HSE06+D3 run on Al3GaS4F4 (P3m1) finished: volume = 20 Å³ per atom
r2SCAN+rVV10 run on N4 Nb1 Ti1 Zr2(112̄0) slab (P6̄m2), thickness t = 4.6 Å (remark: doubtful: it includes the strain energy of another functional's geometry) finished: surface energy = 2.8 J/m²
PBEsol run on La2Pt6Zn (P-3m1) finished: volume = 19 Å³ per atom
LDA run on Ba5 S6 Sn1(010) slab (C2/m), thickness t = 13.3 Å finished: ionization potential = 3.4 eV
PET-OMat-S (machine-learned potential) run on Ba2 Ga3 Mg6 (P31m), Ga-site Pb, site fraction 1/9 finished: substitution energy = -0.3 eV
r2SCAN+SOC run on Cu4 Pd1 Sb3 Sr2 (C222), Sb-site Ga (4-fold site), site fraction 1/9 (remark: doubtful: it includes the strain energy of another functional's geometry) finished: substitution energy = 0.6 eV
HSE06 run on tetragonal LaVO4 (I41/amd), Ti substituting for V, 1 in 6 finished: calculated widest gap near the Fermi level = 4.130 eV, calculated gap between filled and empty levels = 0.000 eV, net spin moment of the cell = 1 μB, largest spin moment on one atom = 0.196 μB [experiment: undoped LaVO4 (monoclinic monazite, P21/c): band gap = 3.5 eV (powder)]
OFR2 run on Ni3 Sc4 Sn1 (C2/m) finished: calculated band gap = 0.0 eV